Ta3Mn8Zn (P3m1) was studied in DFT (r2SCAN), where its D(E_F) with spin-orbit interaction equals 0.67 per eV per atom and its cohesive energy per atom with spin-orbit coupling (SOC) equals 4.17 eV/atom.

CoPtGe₂ (Pmc2₁, no. 26) was studied in DFT (r2SCAN), where its partial DOS of Co 3d states at E_F per eV and Co atom equals 0.31, its partial DOS of Pt 5d states at E_F per eV and Pt atom equals 0.086, its partial DOS of Ge 4s states at E_F per eV and Ge atom equals 0.020 and its partial DOS of Ge 4p states at E_F per eV and Ge atom equals 0.10.

Within DFT (r2SCAN), Zr₂Rh (Cmcm, no. 63) is found to have a density of states at the Fermi energy of 0.77 per eV per atom.

Sc₅Ni₄Al (P4/mmm, no. 123) was studied in DFT (r2SCAN) (remark: metallic, and in good metals electrons carry most of the heat), where its B/G equals 2.25, its longitudinal sound velocity v_L equals 5.87 km s⁻¹, its speed of sound (transverse waves) equals 3.10 km s⁻¹, its mean sound velocity v_m equals 3.47 km s⁻¹, its characteristic Debye temperature Θ equals 407 K and its κ_L,min equals 1.0 W/m-K.

Within DFT (r2SCAN), Sc₃RuGa₂AlGe₂ (Amm2, no. 38) is found to have a density of states at the Fermi energy of 0.24 per eV per atom.

Within DFT (r2SCAN), Hf₂Co₂Ga (Immm, no. 71) is found to have a Curie temperature (Tc) of 205 K, a mean-field critical temperature of 478 K, an asymptotic Curie temperature of 478 K and a spin wave (SW) bandwidth W_SW of 618 meV.

C7H11KO9S (P-1) was studied in hybrid DFT (HSE06), where its calculated band gap equals 4.2 eV.

LaPd₈P₂ (C2/m, no. 12) was studied in DFT (r2SCAN), where its lanthanum 5d occupation number per atom equals 2.0, its La 5d-band center vs. E_F (occupied states) equals -3.03 eV, its lanthanum 4f occupation number per atom equals 0.2, its La 4f-band center vs. E_F (occupied states) equals -2.11 eV, its palladium 4d occupation number per atom equals 9.2 and its Pd 4d-band center vs. E_F (occupied states) equals -3.12 eV.

La₄Sb₃Te (I4/mmm, no. 139) was studied in r2SCAN+rVV10, where its lanthanum 5d occupation number per atom equals 2.0, its lanthanum 4f occupation number per atom equals 0.2, its La 4f-band center vs. E_F (occupied states) equals -1.92 eV, its antimony 5s occupation number per atom equals 1.5, its Sb 5s-band center vs. E_F (occupied states) equals -9.08 eV and its antimony 5p occupation number per atom equals 3.7.

Within r2SCAN+U, ZnVF₆ (P1̄, no. 2) is found to have a C44 of 45.3 GPa, a C55 of 28.2 GPa, a C66 of 25.7 GPa, a C14 of -19.3 GPa, a C15 of 3.7 GPa and a C16 of -5.3 GPa.

Within r2SCAN+rVV10, RbEuS₂ (R3̄m, no. 166) is found to have a partial DOS of Eu 5d states at E_F per eV and Eu atom of 0.034, a partial DOS of Eu 4f states at E_F per eV and Eu atom of 1.76 and a partial DOS of S 3p states at E_F per eV and S atom of 0.40.

Within DFT (r2SCAN), Sc₂Zr (R32, no. 155) is found to have a free-carrier plasma energy without interband screening of 2.35 eV, a minimum Drude plasma frequency over polarization directions of 2.22 eV, a lowest plasmon energy ħω_pl of 8.04 eV, a solar absorptance at zero transmittance of 43 %, a light transmittance τ_v of a 10 nm layer of 21 % and a hyperbolic spectral bandwidth Δ(ħω) of 0.00 eV.

CoNi₂ (Immm, no. 71) was studied in DFT (r2SCAN), where its Im ε_inter at ħω = 0.5 eV equals 73, its Im ε_inter at ħω = 0.75 eV equals 63, its Im ε_inter at ħω = 1 eV equals 42, its Im ε_inter at ħω = 1.25 eV equals 35, its Im ε_inter at ħω = 1.5 eV equals 26 and its Im ε_inter at ħω = 2 eV equals 23.

NaMgNpBr₆ (P3̄1c, no. 163) was studied in r2SCAN+rVV10, where its atomic volume equals 31 Å3/atom.

kagome metal potassium vanadium antimonide was studied in r2SCAN+rVV10, where its V–Sb nearest-neighbor distance equals 2.72 Å, its nearest-neighbour V–V distance equals 2.72 Å and its K–Sb nearest-neighbor distance equals 3.85 Å.

CsNiOs₂O₈ (P1̄, no. 2) was studied in r2SCAN+U, where its Ni atomic magnetic moment μ(Ni) equals -1.58 μ_B and its Os atomic magnetic moment μ(Os) equals 0.46 μ_B.

Co₂Ni (Cmcm, no. 63) was studied in r2SCAN+SOC, where its magnetocrystalline anisotropy constant equals 1.07 MJ/m³, its E_MCA equals 0.071 meV per magnetic atom, its magnetic anisotropy field H_K equals 1.7 T, its hardness parameter κ equals 0.74, its upper bound on (BH)_max equals 485 kJ/m³ and its μ₀M_spin equals 1.56 T.

Zr₂Ni₉Sb (P4/mmm, no. 123) was studied in DFT (r2SCAN), where its Im ε_inter at ħω = 3 eV equals 21 and its Im ε_inter at ħω = 5 eV equals 7.0.

ScHf₂NbN₄ (P2/m, no. 10) was studied in DFT (r2SCAN), where its hyperbolic spectral bandwidth Δ(ħω) equals 0.24 eV and its mean imaginary part of the interband dielectric function from 800 to 2500 nm equals 30.

Within DFT (r2SCAN), MnRh₃ (Pm3̄m, no. 221) is found to have a free-carrier plasma energy without interband screening of 5.25 eV, a lowest plasmon energy ħω_pl of 9.13 eV, a quasi-static Q_LSPR (−ε_1/ε_2) at 633 nm of 0.76, a solar absorptance at zero transmittance of 24 %, a light transmittance τ_v of a 10 nm layer of 15 % and a mean imaginary part of the interband dielectric function from 800 to 2500 nm of 80.

Within DFT (r2SCAN), Ca₂ScHfAs₄ (P2/m, no. 10) is found to have an E_f of -1.4 eV/atom.

PtCu (P4/mmm, no. 123) was studied in DFT (r2SCAN) (remark: metallic, and in good metals electrons carry most of the heat), where its electronic contribution to the thermal conductivity at room temperature (Wiedemann–Franz law) equals 120 W/m-K, its B/G equals 3.34, its longitudinal sound velocity v_L equals 4.34 km s⁻¹, its speed of sound (transverse waves) equals 2.01 km s⁻¹, its mean sound velocity v_m equals 2.26 km s⁻¹, its characteristic Debye temperature Θ equals 283 K and its κ_L,min equals 0.82 W/m-K. As measured, PtCu (R-3m) has a Debye temperature of 313.6 K (calorimetric, specific heat below 30 K).

Within DFT (r2SCAN), HfTi₂Ni₂Pd₂As₄ (Pm, no. 6) is found to have a ⟨V_Bader⟩(Hf) of 13.4 Å³, a ⟨V_Bader⟩(Ti) of 10.5 Å³, a ⟨V_Bader⟩(Ni) of 13.0 Å³, a ⟨V_Bader⟩(Pd) of 17.4 Å³ and a ⟨V_Bader⟩(As) of 20.2 Å³.

CrTiVTe₄ (Cm, no. 8) was studied in DFT (r2SCAN), where its abs(m_spin) on Cr (SOC) equals 3.42 μ_B, its abs(m_spin) on Ti (SOC) equals 0.99 μ_B, its abs(m_spin) on V (SOC) equals 2.44 μ_B, its abs(m_spin) on Te (SOC) equals 0.13 μ_B and its net spin moment μ_S from a spin-orbit calculation equals 7.04 μB per formula unit.